Compound & Symmetry & System & Theory & Result & experiment \\
\hline
tetragonal TlGdAgTe4 & P4/nmm & - & r2SCAN+rVV10 & formation energy -0.73 eV per atom & - \\
Sc5Hf2C2N5 & R-3m & no spin & r2SCAN & formation energy -1.80 eV per atom & - \\
monoclinic Na2NiCoO4 & P2/m & - & r2SCAN & density 4.96 g/cm³; energy above competing phases 4 meV/atom; cohesive energy 4.35 eV/atom; states at Fermi level 0.12 per eV per atom & - \\
trigonal CoS & P-3m1 & - & r2SCAN+rVV10 & net magnetic moment 0.00 μB per atom & - \\
RbBF4 & I-4 & - & r2SCAN & density 3.23 g/cm³; cohesive energy 4.97 eV/atom & - \\
orthorhombic HfCrB4 & Pbam & - & r2SCAN & volume 8.9 Å³ per atom & - \\
purple plague (AuAl2) & Fm-3m & compare: elements & PBEsol & volume in PBEsol 18.03 Å³ per atom; formation energy in PBEsol -0.451 eV per atom & volume = 18.00 Å³/atom (diffraction), formation enthalpy = -30.2 kcal/mol, or -0.437 eV/atom (298 K) \\
BaZn2 & Imma & - & r2SCAN & volume 25.8 Å³ per atom & - \\
triclinic K2S2O7 & P1 & - & HSE06 & formation energy -1.72 eV per atom & K2S2O7 (monoclinic, C2/c): formation enthalpy = -1984.5 kJ/mol (298 K) \\
TmPd2Sn & Fm-3m & - & PBE & density 10.85 g/cm³; energy above competing phases -35 meV/atom; states at Fermi level 0.45 per eV per atom & - \\
RbCuHfS3 & Cmcm & - & r2SCAN & energy to give off solid S 1.76 eV per atom; mass that the first step gives off as S 4.3 % & - \\
rhombohedral CoFe2V3O8 & R-3m & - & r2SCAN & magnetisation 0.00 T; size of the spin polarisation at Fermi level 100 %; lead of parallel spins over the best other order -192 meV per magnetic atom & - \\